When tetragonal ReGa2Ge (No. 102) is calculated with PBE, the magnetic moment is 0.00 μB per atom.
We ran r2SCAN on LaPtSn (P63/mmc) and found that its crystallographic density Dx is 10.03 g/cm³, its E_hull (compound itself excluded from the hull) is 86 meV per atom, its cohesive energy is 5.36 eV/atom and its total DOS at the Fermi energy is 0.67 per eV per atom.
When orthorhombic CaMgSn (No. 62) is calculated with PBE, the ΔHf is -0.56 eV/atom.
We ran r2SCAN+rVV10 on cubic KCaCl3 (No. 221) and found that its cell volume per atom is 30.0 Å³/atom.
In the lab, SeBr (Aea2) shows a volume of 31.48 Å³/atom (diffraction). We ran r2SCAN+D4 on SeBr (R-3) and found that its cell volume per atom is 37.9 Å³/atom.
When monoclinic NiTeO4 (No. 14) is calculated with r2SCAN, the maximum local magnetic moment is 1.64 Bohr magnetons, the saturation magnetic polarisation Js is 0.00 T and the ferromagnetic stabilization energy relative to the lowest competing magnetic order is -31 meV per magnetic atom.
When rhombohedral FeSbF6 (No. 148) is calculated with r2SCAN+U, the crystallographic density Dx is 4.07 g/cm³ and the E_hull (compound itself excluded from the hull) is 97 meV per atom.
Experiment gives Rb2MnCl4 (I4/mmm) a density of 2.96 g/cm³ (K2NiF4 type, pycnometry). When tetragonal Rb2MnCl4 (No. 139) is calculated with PBE, the crystallographic density Dx is 2.89 g/cm³, the E_hull (compound itself excluded from the hull) is 7 meV per atom and the cohesive energy is 3.25 eV/atom.
In the lab, VF3 (R-3c) shows a volume of 12.95 Å³/atom (diffraction). When VF3 (Imma) is calculated with r2SCAN+U+rVV10, the cell volume per atom is 13.0 Å³/atom.
We ran r2SCAN+U+rVV10 on orthorhombic KMnO2 (No. 63) and found that its magnetic moment is 0.00 μB per atom.
We ran r2SCAN on monoclinic Mg4H(BH4)7 (No. 5) and found that its crystallographic density Dx is 0.56 g/cm³, its E_hull (compound itself excluded from the hull) is 5 meV per atom and its cohesive energy is 3.20 eV/atom.
When tetragonal BaBe2N2 (No. 139) is calculated with r2SCAN+rVV10, the magnetic moment is 0.00 μB per atom.
When Lu4Zn15 (Pmmm) is calculated with r2SCAN, the ΔHf is -0.28 eV/atom.
When orthorhombic RbFeOF2 (No. 46) is calculated with r2SCAN+U, the maximum local magnetic moment is 3.78 Bohr magnetons, the saturation magnetic polarisation Js is 0.00 T and the ferromagnetic stabilization energy relative to the lowest competing magnetic order is -246.8 meV per magnetic atom.
We ran r2SCAN+rVV10 on tetragonal La2FeO2Cl4 (No. 115) and found that its shear elastic modulus is 24 GPa and its tensile modulus is 63 GPa.
When orthorhombic GdCoB2 (No. 62) is calculated with r2SCAN, the ΔHf is -0.43 eV/atom.
When tetragonal CaFe2P2 (No. 139) (without spin polarization) is calculated with r2SCAN, the crystallographic density Dx is 4.94 g/cm³, the cohesive energy is 4.37 eV/atom and the total DOS at the Fermi energy is 0.338 per eV per atom.
When trigonal CaGeF6 (No. 163) is calculated with DD-r2SCANH with spin-orbit coupling, the DD-r²SCANH direct–fundamental gap difference Eg,dir − Eg is 0.00 eV.
When cubic Tl4BrCl3 (No. 229) is calculated with r2SCAN+rVV10, the calculated minimum direct band gap is 2.24 eV.
When Na2Ru(OH)6 (P-1) is calculated with r2SCAN+rVV10, the cell volume per atom is 8.6 Å³/atom.
We ran r2SCAN on tetragonal BaScO2F (No. 123) and found that its incompressibility is 129 GPa.
When Li2Be6GeN6 (P-31m) is calculated with r2SCAN, the ΔHf is -0.89 eV/atom.
When AgBI4 (Aea2) is calculated with HSE06, the calculated VBM–CBM gap is 3.39 eV.
We ran r2SCAN on monoclinic PbZrF8 (No. 7) and found that its crystallographic density Dx is 6.08 g/cm³, its E_hull (compound itself excluded from the hull) is 13 meV per atom and its cohesive energy is 4.59 eV/atom.